TlFeBr4 (Pnna): theory against experiment

Volume. Calculations give 32.43 Å³/atom with r2SCAN+rVV10 and 32.72 Å³/atom with r2SCAN+U+rVV10. In the lab it is 33.91 Å³/atom (diffraction).